DFT results

We ran DFT-PBEsol on Y4SnTe4 in C2/m, monoclinic (+1.5% biaxial strain in the (100) plane) and found that its calculated band gap is 0.0 eV.
When Sc2Te2Se in Immm, orthorhombic is calculated with DFT-PBEsol, the calculated band gap is 0.0 eV.
We ran DFT-PBEsol on stannite copper cadmium germanium selenide and found that its calculated band gap is 0.0 eV. Experiment gives it a band gap of 1.29 eV (stannite, 300 K, indirect).
When Y2LuZn6Al6 in Fmmm, orthorhombic is calculated with DFT-r2SCAN, the calculated band gap is 0.0 eV.
When Mg2Zn4Se5Te in Cm, monoclinic (+2% biaxial strain in the (100) plane, other dimensions held) is calculated with DFT-HSE06, the calculated band gap is 2.0 eV.
When CH6BF4N3 in R3m, rhombohedral (at 3 GPa) is calculated with HSE06+D3, the calculated band gap is 7.4 eV. Experimentally, CH6BF4N3 (R3m) at ambient pressure has an optical gap of 6.42 eV (UV transmission cut-off edge).
We ran DFT-r2SCAN on Sr2CaBi2 in Cmc21, orthorhombic (+3% biaxial strain in the (001) plane) (remark: doubtful: it relaxed to a cell whose proportions differ from the given one's by over 8%) and found that its calculated band gap is 0.7 eV.
When wolframite-type scandium orthotantalate in P2/c, monoclinic is calculated with DD-r²SCANH, the calculated band gap is 6.4 eV.